Computed values

[r2SCAN+rVV10] Pt5Pd3 in P4/mmm, (110) surface, 9.8 Å film: average DOS within approximately ±0.2 eV of the Fermi level = 1.669 states/eV per atom
[PBEsol] BiKTe2 in R-3m, (11-20) slab, 9.0 Å film: E_vac − E_CBM = 3.3 eV
[HSE06+D3(BJ)] Nb3S8V in Imm2: magnetization M = 0.3 μB/atom
[HSEsol] BaScCuSe3 in P21/m, (010) surface, 6.0 Å film: VBM depth below vacuum = 5.0 eV
[PET-OMat-S (machine-learned potential)] AgCd2Cu3I8 in C2: E_form = -0.5 eV/atom
[HSE06] ordered Cd0.6Hg0.4Se in Cm: lattice parameter along the a axis = 7.537 Å, lattice parameter b = 21.78 Å, unit cell dimension c = 4.359 Å
[SevenNet-l3i5 (machine-learned potential)] gallium niobate (GaNbO4) in I4_1md: mean atomic volume = 11 Å³/atom [experiment: GaNbO4 (C2): volume = 12.59 Å³/atom (diffraction)]
[r2SCAN+SOC] MoNb10 in C2/m: average DOS within approximately ±0.4 eV of the Fermi level = 1.261 states/eV per atom
[r2SCAN] PtNi3Zn4 in Pmmm, neutral H interstitial, 32-atom cell, from the pure elements: E_f = 0.5 eV
[SevenNet-l3i5 (machine-learned potential)] Ge4N8SiZr in R3m, neutral N vacancy (V_N) (next to 3 Ge and 1 Si), 28-atom cell, from the pure elements: E_f = 1.8 eV
[PBEsol] C4NbTa2W in P4mm, (110) slab, 8.8 Å film: work function φ = 3.9 eV
[PET-MAD-S 1.6 (machine-learned potential)] CdZn5Se4Te2 in Cm, Au substituting for Zn (site 5 of 5), 1 in 15: energy of substitution = 2.1 eV
[r2SCAN+SOC] P2Rh5Sc2 in P4/mmm, neutral interstitial B (B_i), 36-atom cell: average DOS within approximately ±0.4 eV of the Fermi level = 0.458 states/eV per atom
[optB88-vdW] AsCa2H in Cmcm, neutral As vacancy (V_As), 32-atom cell (remark: doubtful): cell spin magnetic moment = 0.003 μ_B, max. atomic spin moment ms = 0.001 μ_B
[TM] ordered In0.5Al0.5Cl3, nanosheet: VBM depth below vacuum = 8.1 eV
[PET-MAD-S 1.6+D3(BJ) (machine-learned potential)] Al2AsBP2 in I-4m2: E_form = -0.3 eV/atom
[PBEsol] CdHg2SeTe2 in Imm2, (100) surface, 4.5 Å film: E_vac − E_CBM = 4.0 eV
[r2SCAN+D3(BJ)-ATM] Cu2Sb4Sr3Zn2 in P-3m1, Ga dopant on a Zn site (Ga_Zn), 1 in 6: energy of substitution = 0.7 eV
[HSE06] Zr5TaRu8Al2 in P2/m: E_form = -0.9 eV/atom
[HSE06] CuRuZn2 in C2/m: average DOS within approximately ±0.4 eV of the Fermi level = 0.366 states/eV per atom
[PET-OMat-S (machine-learned potential)] Ge2LaMnPd in I-4m2, neutral Pd on the La site (Pd_La), 25-atom cell, from the pure elements: E_f = 3.2 eV
[TPSS] bismuth selenobromide (BiSeBr) in P3m1: direction-averaged hole mass mh (harmonic mean) = 1.014 m_e
[optPBE-vdW] Ge4Ni2SrY in C2: average DOS within approximately ±0.4 eV of the Fermi level = 0.435 states/eV per atom
[r2SCAN] AlAs4In5P2 in P3m1, Ti dopant on an In site (Ti_In) (site 2 of 5), 5% Ti: lattice parameter along the a axis = 4.198 Å, unit cell dimension c = 20.80 Å, avg. dopant–NN distance (4 neighbors) = 2.515 Å, change in cell volume per atom = -0.513 %
[r2SCAN] Sr2PbO4-type cadmium stannate: E_form = -1.5 eV/atom
[TM] AtCaHO in C2/m, (010) slab, 6.2 Å film: VBM depth below vacuum = 5.5 eV
[MS1] HfTa5C6 in P-3m1: average DOS within approximately ±0.4 eV of the Fermi level = 0.288 states/eV per atom
[PBEsol] Ag8Ge, (100) film, about 9 Å thick, with Li for the outermost Ag: average distance from each atom to its closest neighbor = 2.695 Å, vertical distance between the top and bottom atoms = 6.847 Å, distance from a substituted site to the nearest host atom in the film = 2.653 Å
[r2SCAN] CsLaTe2 in R-3m, (11-20) slab, 11.7 Å film: VBM depth below vacuum = 4.2 eV
[LDA] AlSiTe in R-3m, sheet, 1 layer: E_vac − E_CBM = 3.5 eV
[r2SCAN] AuTa4 in Fmmm: theoretical band-gap energy = 0.0 eV
[LDA] Pd2Te2SeS in P21, (100) surface, 6.1 Å film (remark: doubtful: it includes the strain energy of another functional's geometry): E_surf = 0.4 J/m2